{"compound": "CrB-type CaSi", "space_group": "Cmcm", "system": "+1.6% biaxial strain in the (001) plane", "measured": "CaSi (Cmcm): a = 4.59, b = 10.795, c = 3.91 Å (diffraction, on the paper's own axes); unstrained CaSi (orthorhombic, Cmcm): density 2.39 g/cm³ (298 K)", "method": "DFT (PBEsol)", "lattice constant a [Å]": 4.546, "b lattice parameter [Å]": 10.82, "unit-cell parameter c [Å]": 3.837, "density [g/cm³]": 2.398, "average nearest-neighbour interatomic distance [Å]": 2.750, "shortest Ca–X distance (X in the first shell) [Å]": 3.070}